Computed values

r2SCAN+rVV10 run on Bi2Sb2Se3Te3 [Cm], 2D form, 2 layers (remark: doubtful) finished: ionization energy = 5.68 eV
PBE run on Hf3As2S3 [P-62m], (10-10) surface, 6.2 Å film finished: ionization energy = 3.61 eV
PBE+D3 run on (010) In3GaP4 surface [Cm], 10.2 Å film finished: ionization energy = 5.27 eV
LDA run on Ti2Pt2GeSi [R3m], (11-20) surface, 8.3 Å film finished: ionization energy = 4.49 eV
LAK run on (001) monoclinic hafnium oxide surface, 7.8 Å film finished: ionization energy = 7.63 eV
PBE+D3(BJ) run on PbSnO2 [P4/nmm], sheet, 4 layers finished: ionization energy = 4.72 eV
SCAN run on orthorhombic germanium selenide, 2D form, 4 layers finished: ionization energy = 4.74 eV; vs experiment: GeSe (orthorhombic (GeS-type, Pnma)): ionisation energy 5.47 eV (photoemission)
rev-vdW-DF2 run on SnGePCl [Pmn2_1], 2D form, 1 layer finished: ionization energy = 5.75 eV
PBEsol run on AuH4CoO4 [P-1], sheet, 2 layers finished: ionization energy = 3.42 eV
LDA run on (100) Cd3S2Se surface [Imm2], 8.4 Å film finished: ionization energy = 6.11 eV
PBEsol run on (010) SnGe5 surface [Imm2], 18.5 Å film, hydrogen-capped finished: ionization energy = 4.13 eV
PBE run on MoWS4, 2D form finished: ionization energy = 5.78 eV
LAK run on scandium nitride, (001) slab, about 11 Å thick, with Y for the outermost Sc finished: ionization energy = 2.50 eV
PBE run on (010) HZO surface [Pmmn], 3.5 Å film finished: ionization energy = 5.87 eV
HSE06@PBE run on (100) CdZn2S2Se surface [I-4m2], 7.9 Å film finished: ionization energy = 6.53 eV
PBE run on SrCaH4 [Pmn21], (100) surface, 3.7 Å film finished: ionization energy = 5.09 eV